In experiments on unstrained FeP (Pnma), the volume is 11.80 Å³/atom (diffraction). MnP-type iron monophosphide (+1% isotropic strain within the (010) plane) was studied in DFT-PBEsol, where its volume equals 11.1 Å³/atom.
Measurements on SiO2 (P3221) find a volume of 12.57 Å³/atom (diffraction). Within non-SCC DFTB (tight binding), β-cristobalite SiO2 (I-42d) is found to have a volume of 14.1 Å³/atom.
Within DFT-PBE, rhombohedral copper germanide Cu5Ge2 (R-3m, No. 166) is found to have a D(E) averaged from about 0.2 eV below to about 0.2 eV above EF of 0.324 states/eV per atom.
orthorhombic ordered Sn0.5Ge0.5O2 (Cmmm, No. 65) was studied in PBE+D3 (remark: without LO-TO splitting), where its highest optical phonon frequency at Γ equals 739 cm^-1.
Within LDA+SOC, rhombohedral ordered Ga0.5Al0.5 (R-3m, No. 166) (-3% isotropic strain within the (0001) plane) (remark: doubtful) is found to have a mean magnitude of the group velocity on the Fermi surface of 14.14 10⁵ m/s.
Within DFT-PBEsol, tetragonal AsNbS4 (I-4, No. 82) is found to have an effective mass of electrons of 0.77 m_0.
tetragonal potassium silver telluride KAgTe (P4/nmm, No. 129) was studied in SCAN, where its effective mass of electrons equals 0.16 m_0.
monoclinic GeSi2O6 (C2, No. 5) (+1.2% uniaxial strain parallel to [001]) was studied in DFT-PBEsol (remark: doubtful), where its minimum first-shell coordination distance d_min of Ge equals 1.740 Å and its d_max from Ge to its first coordination shell equals 1.744 Å.